Relaxed structures from a DFT study of Sr on Y's site in Y3Al5O12 (Ia-3d)

They can include metastable forms and reference structures, such as a clean host or a free molecule. Learned potentials proposed many of the starting structures, and made any amorphous part.

A periodic cell (Al20O48SrY11, charge +2, net moment 1 μB), relaxed in HSE06 with forces of up to 0.12 eV/Å left:
80
Lattice="6.0052 6.0052 -6.0052 6.0052 6.0052 6.0052 6.0052 -6.0052 -6.0052" pbc="T T T"
O 11.57 0.612 -10.279
Al 10.519 -0.026 -9.012
O 13.239 2.552 -8.666
O 9.389 1.205 -8.417
Al 11.995 3.022 -7.512
O 8.434 3.325 -7.212
O 7.816 -0.366 -6.602
O 11.447 1.752 -6.415
O 12.574 4.223 -6.365
O 6.669 -4.305 -6.338
Al 9.017 -1.492 -5.984
Al 6.028 -0.008 -5.997
Y 9.032 1.462 -6.031
Al 9.129 4.345 -5.983
Y 14.937 4.527 -6.045
Al 11.984 5.992 -5.977
O 6.58 1.804 -5.676
O 10.218 -0.366 -5.353
O 13.754 6.413 -5.428
O 7.709 4.995 -5.029
O 8.428 -2.664 -4.807
O 14.455 2.661 -4.791
O 9.789 3.267 -4.783
Al 5.894 3.039 -4.653
Y 5.975 -3.015 -4.494
Y 12.091 2.941 -4.505
O 6.391 -0.578 -4.205
O 12.366 0.596 -4.179
O 11.694 5.364 -4.219
O 7.332 3.989 -4.031
O 9.563 7.232 -3.725
O 8.604 1.304 -3.58
O 15.365 4.8 -3.625
O 13.212 8.397 -3.356
O 4.9 2.492 -3.345
Al 8.97 -2.852 -2.99
Y 4.508 -0.03 -3.039
Y 10.511 0.033 -2.996
Al 7.479 0.072 -2.981
Al 9.209 2.991 -2.997
Al 15.034 3.045 -3.027
Al 10.608 5.895 -2.977
Y 13.543 6.013 -3.002
Sr 7.496 6.171 -2.823
O 4.774 -2.386 -2.642
O 10.875 2.351 -2.589
O 13.26 3.589 -2.614
O 8.637 -1.13 -2.4
O 2.68 1.234 -2.433
O 9.45 4.749 -2.402
O 6.304 0.613 -1.757
O 5.576 5.301 -1.757
O 11.666 6.589 -1.784
Al 12.08 2.974 -1.468
Y 12.008 8.987 -1.532
Y 5.949 3.002 -1.417
O 8.322 2.705 -1.311
O 9.553 8.609 -1.263
O 3.609 3.366 -1.203
O 10.13 0.428 -0.666
O 4.099 -0.34 -0.529
O 7.794 6.357 -0.446
O 11.453 4.182 -0.346
Y 2.968 1.562 -0.14
Al 11.785 0.017 -0.016
Al 8.923 1.555 -0.05
Y 9.011 4.524 0.014
Al 6.003 5.982 0.037
Al 9.026 7.511 0.019
O 11.238 10.234 0.259
O 5.319 1.79 0.426
O 6.597 4.188 0.394
O 10.247 6.377 0.617
O 9.561 2.657 1.173
Al 5.996 3.006 1.536
O 8.632 4.793 2.417
O 4.77 3.61 2.654
Al 9.001 2.993 2.994
Al 7.513 6.009 3.024
O 6.401 5.43 4.285

A periodic cell (Al20O48SrY11, charge +3), relaxed in DD-RSH-CAM:
80
Lattice="6.0052 6.0052 -6.0052 6.0052 6.0052 6.0052 6.0052 -6.0052 -6.0052" pbc="T T T"
O 11.548 0.573 -10.24
Al 10.334 -0.02 -9.182
O 13.259 2.616 -8.733
O 9.317 1.194 -8.466
Al 12.02 3.027 -7.538
O 8.409 3.359 -7.218
O 7.876 -0.367 -6.523
O 6.604 -4.236 -6.39
O 11.498 1.739 -6.429
O 12.553 4.24 -6.356
Y 14.892 4.593 -6.066
Al 6.084 -0.031 -5.968
Y 8.996 1.529 -5.991
Al 9.018 4.496 -6.008
Al 9.136 -1.363 -5.915
O 6.617 1.79 -5.634
O 7.848 5.688 -5.441
O 13.742 6.402 -5.437
O 10.287 -0.252 -5.265
O 8.624 -2.731 -4.958
O 14.474 2.635 -5.006
O 9.631 3.37 -4.808
Y 5.917 -3.051 -4.529
Al 5.994 2.995 -4.519
Y 11.944 3.017 -4.526
O 6.411 -0.625 -4.202
O 11.559 5.474 -4.178
O 12.427 0.679 -4.118
O 15.25 4.784 -3.797
O 8.658 1.227 -3.576
O 4.763 2.431 -3.383
O 7.216 3.52 -3.371
O 13.186 8.431 -3.414
Al 8.957 -2.775 -3.164
Y 4.532 -0.056 -3.045
Al 7.512 0.038 -3.01
Al 9.016 3.004 -3.009
Y 13.482 6.042 -3.04
Y 10.541 0.097 -2.915
Sr 7.458 5.988 -2.947
Al 10.603 5.889 -2.776
O 13.289 3.549 -2.682
O 9.55 7.448 -2.731
O 4.767 -2.434 -2.647
O 10.82 2.426 -2.639
O 8.666 -1.167 -2.402
O 2.685 1.295 -2.445
O 9.428 4.73 -2.343
O 6.359 0.583 -1.796
O 5.015 4.971 -1.804
O 11.785 6.536 -1.711
Y 6.153 2.84 -1.519
Al 12.051 3.001 -1.521
O 9.646 8.189 -1.493
Y 12.135 9.034 -1.515
O 4.045 4.004 -1.352
O 8.413 2.615 -1.205
O 4.183 -0.366 -0.648
O 10.189 0.363 -0.582
O 7.724 6.267 -0.497
O 11.473 4.189 -0.365
Y 2.889 1.423 -0.231
Al 5.922 0.013 0.011
Al 8.992 1.504 0.012
Y 9.011 4.445 0.003
Al 8.979 7.339 0
Al 11.985 11.986 0.01
Al 6.052 6.035 0.246
O 6.526 4.206 0.341
O 11.374 10.177 0.312
O 5.265 1.798 0.358
O 10.233 6.303 0.59
O 9.589 2.634 1.212
Al 5.924 3.011 1.49
O 8.639 4.809 2.43
O 4.772 3.651 2.674
Al 9.001 9.001 2.708
Al 8.992 3.004 2.992
Al 7.54 6.018 3.047
O 6.412 5.43 4.25

A periodic cell (Al20O48SrY11, charge +1), relaxed in DD-RSH-CAM with forces of up to 0.30 eV/Å left:
80
Lattice="6.0052 6.0052 -6.0052 6.0052 6.0052 6.0052 6.0052 -6.0052 -6.0052" pbc="T T T"
O 11.538 0.573 -10.221
Al 10.323 -0.036 -9.179
O 13.245 2.533 -8.701
O 9.321 1.189 -8.462
Al 12.03 3 -7.525
O 8.414 3.34 -7.22
O 7.834 -0.331 -6.563
O 11.488 1.735 -6.402
O 12.588 4.207 -6.369
O 6.594 -4.235 -6.341
Y 14.956 4.494 -6.088
Al 6.017 -0.001 -6.003
Y 8.997 1.534 -5.996
Al 9.015 4.479 -6.025
Al 5.99 5.979 -5.986
Al 11.994 5.986 -6.004
Al 9.085 -1.346 -5.913
O 6.592 1.786 -5.646
O 7.803 5.617 -5.482
O 13.766 6.393 -5.436
O 10.281 -0.252 -5.293
O 8.534 -2.644 -4.931
O 14.383 2.597 -4.863
O 9.632 3.362 -4.808
Y 5.973 -3.015 -4.502
Al 6.003 2.993 -4.508
Y 11.995 3.022 -4.499
O 6.378 -0.601 -4.215
O 11.643 5.401 -4.215
O 12.422 0.655 -4.091
O 15.236 4.762 -3.764
O 8.656 1.215 -3.586
O 9.445 7.237 -3.633
O 4.775 2.423 -3.363
O 7.233 3.497 -3.366
O 13.2 8.432 -3.392
Y 4.519 -0.017 -3.009
Al 7.526 -0.01 -3.026
Al 9.04 3.007 -3.002
Sr 7.488 5.996 -2.962
Al 10.503 5.991 -2.993
Y 13.46 6.028 -3.015
Y 10.521 0.045 -2.928
O 4.779 -2.435 -2.629
O 10.829 2.409 -2.628
O 13.28 3.561 -2.611
O 8.671 -1.204 -2.445
O 9.462 4.739 -2.36
O 2.693 1.298 -2.336
O 6.383 0.562 -1.806
O 5.014 4.951 -1.805
O 11.658 6.584 -1.793
Y 6.168 2.836 -1.516
Al 12.041 2.989 -1.485
Y 12.005 9.009 -1.506
O 4.028 3.995 -1.334
O 8.435 2.62 -1.202
O 9.59 8.614 -1.236
O 4.219 -0.387 -0.6
O 10.195 0.348 -0.582
O 7.756 6.322 -0.496
O 11.463 4.206 -0.353
Al 9.007 1.495 0.02
Y 9.052 4.498 -0.026
Al 9.006 7.472 -0.035
Y 2.979 1.402 0.088
O 5.374 1.799 0.33
O 6.56 4.224 0.333
Al 6.081 6.049 0.256
O 11.406 10.203 0.368
O 10.224 6.361 0.579
O 9.586 2.658 1.212
Al 5.972 3.012 1.485
O 8.647 4.837 2.467
O 4.801 3.619 2.642
Al 8.984 8.982 2.801
Al 3.039 2.995 2.978
Al 8.989 3.012 2.999
Al 7.545 6.046 3.108
O 6.376 5.419 4.251

A periodic cell (Al20O48SrY11, net moment 1 μB), relaxed in DD-RSH-CAM with forces of up to 0.16 eV/Å left:
80
Lattice="6.0052 6.0052 -6.0052 6.0052 6.0052 6.0052 6.0052 -6.0052 -6.0052" pbc="T T T"
O 11.549 0.627 -10.27
Al 10.508 -0.007 -9.011
Al 9.006 2.985 -8.999
O 13.22 2.51 -8.656
O 9.365 1.201 -8.41
Al 12.007 3.02 -7.511
O 8.419 3.349 -7.227
O 7.798 -0.377 -6.602
O 6.577 -4.198 -6.388
O 11.418 1.795 -6.381
O 12.602 4.215 -6.364
Al 9.011 -1.509 -6.011
Al 6.004 -0.003 -6
Al 11.997 -0.004 -6.01
Y 9.013 1.484 -6.026
Al 9.005 4.497 -6.028
Y 15.02 4.5 -6.007
O 6.599 1.782 -5.645
O 7.789 5.646 -5.528
O 10.212 -0.371 -5.401
O 13.824 6.37 -5.434
O 8.424 -2.641 -4.805
O 14.419 2.644 -4.794
O 9.568 3.358 -4.797
Y 5.999 -3.023 -4.501
Al 6.011 2.982 -4.501
Y 12.017 2.995 -4.521
O 6.361 -0.609 -4.218
O 12.355 0.607 -4.199
O 11.686 5.435 -4.228
O 8.653 1.152 -3.604
O 15.369 4.789 -3.593
O 9.456 7.26 -3.635
O 4.792 2.412 -3.364
O 7.245 3.488 -3.354
O 13.215 8.408 -3.367
Al 10.613 6.138 -3.066
Al 9.001 -2.993 -3.007
Y 10.513 -0.052 -3.02
Y 4.508 0.003 -2.995
Al 7.503 -0.041 -3.009
Al 8.968 2.868 -3.038
Sr 7.47 6.021 -3.028
Y 13.544 5.994 -3.003
O 10.772 2.462 -2.654
O 4.777 -2.412 -2.636
O 13.208 3.589 -2.649
O 8.656 -1.217 -2.403
O 2.638 1.205 -2.421
O 9.565 4.772 -2.382
O 6.379 0.573 -1.805
O 11.681 6.619 -1.792
O 5.542 5.363 -1.743
Y 5.985 3.025 -1.502
Al 11.997 3.015 -1.51
Y 12.025 9.019 -1.495
O 8.447 2.669 -1.21
O 3.575 3.35 -1.216
O 9.598 8.626 -1.208
O 4.226 -0.37 -0.59
O 10.215 0.361 -0.632
O 7.798 6.345 -0.506
O 11.387 4.226 -0.387
Al 6.028 0.005 -0.018
Al 12 0.006 -0.01
Y 2.99 1.497 -0.008
Al 9.026 1.504 -0.012
Al 9.005 7.502 0.014
Y 8.955 4.505 0.126
O 5.43 1.793 0.348
O 6.593 4.207 0.382
O 11.426 10.207 0.373
O 10.22 6.365 0.601
O 9.581 2.636 1.222
Al 6.003 2.992 1.503
O 8.633 4.795 2.42
O 4.804 3.598 2.643
Al 7.496 6.013 3.004
Al 9.004 9.004 2.999
O 6.355 5.403 4.194

A periodic cell (Al20O48SrY11, charge -1), relaxed in DD-RSH-CAM with forces of up to 0.14 eV/Å left:
80
Lattice="6.0052 6.0052 -6.0052 6.0052 6.0052 6.0052 6.0052 -6.0052 -6.0052" pbc="T T T"
O 11.539 0.628 -10.273
Al 9.003 -3.005 -9.003
Al 10.498 -0.001 -9.011
O 13.23 2.522 -8.653
O 9.355 1.214 -8.427
Al 12.013 3.025 -7.511
O 8.419 3.352 -7.225
O 7.81 -0.364 -6.6
O 6.591 -4.206 -6.378
O 11.421 1.805 -6.378
O 12.603 4.219 -6.361
Al 9.017 -1.502 -6.013
Al 6.013 -0.007 -6.007
Y 9.009 1.497 -6.008
Al 9.008 4.504 -6.032
Y 15.017 4.503 -6.008
O 6.596 1.785 -5.655
O 7.79 5.644 -5.527
O 10.211 -0.36 -5.397
O 13.815 6.37 -5.418
O 8.426 -2.632 -4.804
O 14.424 2.649 -4.789
O 9.601 3.371 -4.813
Y 6.005 -3.028 -4.503
Al 6.007 2.978 -4.503
Y 12.011 3.003 -4.501
O 6.373 -0.58 -4.212
O 12.361 0.598 -4.204
O 11.665 5.419 -4.221
O 8.663 1.196 -3.603
O 15.359 4.79 -3.59
O 9.482 7.266 -3.635
O 4.784 2.406 -3.368
O 7.226 3.484 -3.363
O 13.212 8.415 -3.371
Y 4.505 -0.002 -3.006
Al 7.516 0 -3.006
Y 10.514 -0.002 -3.004
Al 9.02 3 -3
Sr 7.508 6.007 -3.008
Al 10.524 6.004 -3.006
Y 13.51 6.003 -3.005
O 4.786 -2.409 -2.643
O 10.811 2.39 -2.645
O 13.212 3.593 -2.639
O 8.662 -1.198 -2.409
O 2.638 1.205 -2.425
O 9.48 4.743 -2.376
O 6.373 0.579 -1.8
O 11.665 6.591 -1.79
O 5.535 5.376 -1.743
Y 6.004 3.027 -1.513
Al 12.004 3.006 -1.502
Y 12.008 9.008 -1.508
O 8.424 2.633 -1.207
O 3.575 3.344 -1.207
O 9.601 8.635 -1.2
O 4.225 -0.365 -0.599
O 10.209 0.359 -0.614
O 7.792 6.362 -0.483
O 11.441 4.208 -0.346
Al 6.012 0.006 -0.005
Al 12.002 0.006 -0.005
Y 3.003 1.492 0.023
Al 9.017 1.503 0.001
Y 9.015 4.509 -0.027
Al 5.999 5.997 -0.001
Al 9.009 7.505 0.021
O 5.436 1.797 0.337
O 6.593 4.204 0.365
O 11.422 10.203 0.369
O 10.23 6.368 0.592
O 9.581 2.659 1.203
Al 6 2.997 1.496
O 8.642 4.799 2.419
O 4.806 3.613 2.637
Al 3.015 3.003 2.993
Al 9.003 3.004 2.994
Al 7.499 6.004 3.001
O 6.354 5.406 4.199

A periodic cell (Al20O48SrY11, net moment 1 μB), relaxed in DD-RSH-CAM with forces of up to 0.21 eV/Å left:
80
Lattice="6.0052 6.0052 -6.0052 6.0052 6.0052 6.0052 6.0052 -6.0052 -6.0052" pbc="T T T"
O 11.572 0.63 -10.269
Al 10.412 0.058 -9.152
O 13.235 2.515 -8.658
O 9.337 1.218 -8.447
Al 12.02 3.018 -7.509
O 8.421 3.356 -7.225
O 7.816 -0.358 -6.598
O 6.596 -4.205 -6.375
O 11.456 1.785 -6.37
O 12.604 4.216 -6.359
Al 9.028 -1.495 -6.021
Al 6.015 -0.001 -6.008
Y 9.008 1.511 -6.003
Al 9.015 4.504 -6.03
Y 15.002 4.494 -6.028
Al 12.018 5.992 -5.996
O 6.604 1.787 -5.656
O 10.249 -0.352 -5.457
O 7.805 5.652 -5.517
O 13.813 6.364 -5.413
O 8.441 -2.629 -4.821
O 14.423 2.636 -4.795
O 9.605 3.374 -4.806
Y 6.02 -2.997 -4.505
Al 6.015 2.985 -4.507
Y 12.008 3.017 -4.498
O 6.374 -0.585 -4.214
O 12.372 0.602 -4.164
O 11.658 5.404 -4.21
O 8.667 1.194 -3.614
O 15.346 4.792 -3.628
O 9.47 7.259 -3.636
O 4.798 2.398 -3.372
O 7.222 3.504 -3.351
O 13.204 8.432 -3.374
Y 4.51 -0.012 -3.01
Al 7.523 -0.008 -3.018
Y 10.507 0.012 -2.962
Al 9.026 3.003 -3.005
Sr 7.533 6.017 -3.018
Al 10.515 6.002 -3.001
Y 13.482 6.004 -2.997
O 4.785 -2.419 -2.639
O 10.812 2.394 -2.64
O 13.225 3.592 -2.634
O 8.664 -1.198 -2.408
O 2.652 1.213 -2.399
O 9.47 4.744 -2.37
O 6.387 0.577 -1.799
O 5.447 5.366 -1.786
O 11.66 6.591 -1.793
Y 6.064 2.877 -1.512
Al 12.01 3.006 -1.5
Y 12.009 9.01 -1.505
O 8.425 2.617 -1.21
O 3.636 3.395 -1.233
O 9.595 8.628 -1.208
O 4.236 -0.372 -0.596
O 10.214 0.355 -0.602
O 7.771 6.349 -0.493
O 11.443 4.214 -0.353
Y 3.02 1.494 0.008
Al 9.015 1.495 0.004
Y 9.033 4.499 -0.031
Al 9.006 7.496 0.012
Al 6.046 6.033 0.128
O 6.569 4.209 0.329
O 5.438 1.777 0.359
O 11.426 10.213 0.375
O 10.226 6.362 0.584
O 9.587 2.649 1.205
Al 5.992 3.01 1.493
O 8.64 4.807 2.423
O 4.802 3.627 2.636
Al 3.017 3.008 2.988
Al 8.99 3.016 2.991
Al 7.513 6.009 3.037
Al 9.014 9.001 2.992
O 6.36 5.405 4.213
Al 6.017 6.006 5.989

A periodic cell (Al20O48SrY11, charge +2, net moment 1 μB), relaxed in DD-RSH-CAM with forces of up to 0.15 eV/Å left:
80
Lattice="6.0052 6.0052 -6.0052 6.0052 6.0052 6.0052 6.0052 -6.0052 -6.0052" pbc="T T T"
O 11.56 0.598 -10.286
Al 10.514 -0.025 -9.014
O 13.237 2.563 -8.669
O 9.386 1.205 -8.433
Al 11.998 3.025 -7.514
O 8.456 3.321 -7.203
O 7.821 -0.364 -6.583
O 11.463 1.76 -6.413
O 12.562 4.223 -6.364
O 6.663 -4.302 -6.336
Al 9.022 -1.492 -5.98
Al 6.029 -0.008 -5.997
Y 9.035 1.458 -6.036
Al 9.13 4.339 -5.968
Y 14.936 4.528 -6.04
Al 11.985 6.001 -5.978
O 6.556 1.811 -5.685
O 10.219 -0.362 -5.362
O 13.755 6.409 -5.441
O 7.713 4.975 -5.025
O 8.451 -2.667 -4.802
O 14.468 2.662 -4.794
O 9.784 3.256 -4.778
Al 5.889 3.049 -4.664
Y 5.975 -3.019 -4.495
Y 12.096 2.936 -4.508
O 6.387 -0.558 -4.205
O 12.369 0.588 -4.176
O 11.701 5.381 -4.216
O 7.324 3.984 -4.048
O 9.563 7.209 -3.691
O 8.611 1.299 -3.564
O 15.361 4.803 -3.612
O 4.902 2.515 -3.354
O 13.205 8.417 -3.355
Al 8.961 -2.833 -2.98
Y 4.505 -0.034 -3.045
Y 10.514 0.033 -3
Al 7.477 0.076 -2.983
Al 9.223 2.976 -2.987
Al 15.033 3.051 -3.031
Al 10.622 5.859 -2.962
Y 13.55 6.019 -3.006
Al 15.007 9 -3.007
Sr 7.492 6.16 -2.827
O 4.778 -2.398 -2.648
O 10.885 2.357 -2.588
O 13.259 3.574 -2.618
O 8.636 -1.122 -2.41
O 2.685 1.235 -2.439
O 9.453 4.731 -2.411
O 6.297 0.599 -1.765
O 5.57 5.32 -1.754
O 11.675 6.563 -1.785
Al 12.085 2.972 -1.468
Y 12.004 8.991 -1.534
Y 5.942 3.004 -1.416
O 8.335 2.701 -1.302
O 9.532 8.62 -1.259
O 3.596 3.372 -1.206
O 10.123 0.431 -0.657
O 4.09 -0.342 -0.502
O 7.798 6.358 -0.44
O 11.472 4.176 -0.344
Y 2.982 1.571 -0.153
Al 11.77 0.024 -0.024
Al 8.921 1.554 -0.045
Y 9 4.521 0.018
Al 6.004 5.986 0.032
Al 9.024 7.511 0.017
O 11.243 10.242 0.249
O 5.339 1.803 0.403
O 6.581 4.193 0.394
O 10.241 6.369 0.6
O 9.544 2.659 1.174
Al 5.989 3.007 1.529
O 8.633 4.795 2.434
O 4.765 3.589 2.656
Al 7.516 6.013 3.025
O 6.395 5.449 4.278

A periodic cell (Al20O48SrY11, net moment 1 μB), relaxed in HSE06:
80
Lattice="6.0052 6.0052 -6.0052 6.0052 6.0052 6.0052 6.0052 -6.0052 -6.0052" pbc="T T T"
O 11.549 0.639 -10.27
Al 10.507 -0.009 -9.008
Al 9.005 2.988 -9.001
O 13.22 2.489 -8.656
O 9.368 1.204 -8.399
Al 12.006 3.018 -7.512
O 8.404 3.351 -7.227
O 7.797 -0.38 -6.612
O 6.592 -4.197 -6.388
O 11.404 1.795 -6.381
O 12.617 4.216 -6.367
Al 9.013 -1.513 -6.012
Al 6.007 0.005 -6.002
Al 11.995 -0.005 -6.01
Y 9.015 1.486 -6.025
Al 9.004 4.5 -6.028
Y 15.02 4.501 -6.01
O 6.617 1.784 -5.642
O 7.784 5.645 -5.513
O 10.212 -0.373 -5.386
O 13.819 6.372 -5.419
O 8.407 -2.643 -4.802
O 14.407 2.643 -4.793
O 9.587 3.366 -4.794
Y 5.999 -3.019 -4.5
Al 6.008 2.985 -4.503
Y 12.017 3.002 -4.52
O 6.365 -0.62 -4.224
O 12.354 0.624 -4.2
O 11.682 5.412 -4.23
O 8.652 1.16 -3.618
O 15.372 4.785 -3.611
O 9.46 7.25 -3.644
O 4.789 2.396 -3.37
O 7.242 3.507 -3.358
O 13.218 8.394 -3.372
Al 9 -3.002 -3.005
Y 4.504 0.001 -2.996
Al 7.504 -0.036 -3.009
Y 10.511 -0.05 -3.019
Al 8.968 2.888 -3.033
Sr 7.486 6.002 -3.023
Y 13.543 5.995 -3.006
Al 10.603 6.106 -3.05
O 4.776 -2.397 -2.637
O 10.771 2.452 -2.645
O 13.213 3.605 -2.649
O 8.652 -1.222 -2.394
O 2.636 1.207 -2.407
O 9.574 4.757 -2.344
O 6.38 0.592 -1.805
O 11.684 6.631 -1.789
O 5.544 5.352 -1.743
Y 5.986 3.024 -1.501
Al 12.006 3.019 -1.51
Y 12.022 9.016 -1.498
O 8.427 2.665 -1.21
O 3.588 3.347 -1.217
O 9.613 8.625 -1.211
O 4.229 -0.374 -0.606
O 10.217 0.367 -0.645
O 7.792 6.352 -0.517
O 11.371 4.236 -0.397
Al 6.025 0.004 -0.018
Al 12 0.008 -0.013
Y 2.996 1.493 -0.008
Al 9.023 1.505 -0.011
Al 9.007 7.504 0.012
Y 8.957 4.509 0.103
O 5.416 1.789 0.348
O 6.603 4.209 0.386
O 11.409 10.213 0.373
O 10.225 6.369 0.612
O 9.597 2.638 1.221
Al 5.999 2.988 1.503
O 8.629 4.795 2.409
O 4.797 3.609 2.641
Al 7.494 6.014 3.005
Al 9.005 9.004 2.998
O 6.354 5.389 4.196
